formula; space group; case; theory; remark; result; experimental value
L10 CoPt; P4/mmm; -1.5% biaxial strain in the (001) plane; HSE03; doubtful: the run may have ended in a false, metastable or unconverged electronic or spin state; "density of states within about 0.2 eV of the Fermi level 0.433 states/eV per atom; spin polarisation near the Fermi level -43.89 %; largest spin moment on one atom 2.444 μB"; CoPt (P4/mmm): ordered moment 1.7 μB (for Co, on a powder)
In4Ir2Mn; R-3m; -; PBEsol; not the ground state; "density of states within about 0.2 eV of the Fermi level 0.348 states/eV per atom; spin polarisation near the Fermi level -31.46 %; shear modulus (Hill average) 37.49 GPa; Young's modulus (Hill average) 103.0 GPa; elastic constant C11 197.1 GPa; elastic constant C12 139.0 GPa"; -
NPdV3; Pm-3m; -; LDA; -; density of states within about 0.2 eV of the Fermi level 0.945 states/eV per atom; -
HfS3TeV; P3m1; -; r²SCAN; -; "density of states within about 0.2 eV of the Fermi level 0.393 states/eV per atom; spin polarisation near the Fermi level 74.06 %; largest spin moment on one atom 1.534 μB"; -
FeCoNi; Amm2; -; r²SCAN; -; "density of states within about 0.2 eV of the Fermi level 0.723 states/eV per atom; spin polarisation near the Fermi level -62.60 %; largest spin moment on one atom 2.905 μB"; -
In3Se4; R-3m; -; HSE12s; -; density of states within about 0.2 eV of the Fermi level 0.150 states/eV per atom; -
Co2Ga2HfIr2Ti; P-4m2; constrained to the HfMnIr2Co2Ga2 lattice; HISS; -; "density of states within about 0.2 eV of the Fermi level 0.195 states/eV per atom; spin polarisation near the Fermi level 99.86 %; largest spin moment on one atom 1.600 μB"; -
CoNi3Ru6; P4mm; -; vdW-DF-cx; -; "density of states within about 0.2 eV of the Fermi level 1.377 states/eV per atom; spin polarisation near the Fermi level -4.83 %; largest spin moment on one atom 0.713 μB"; -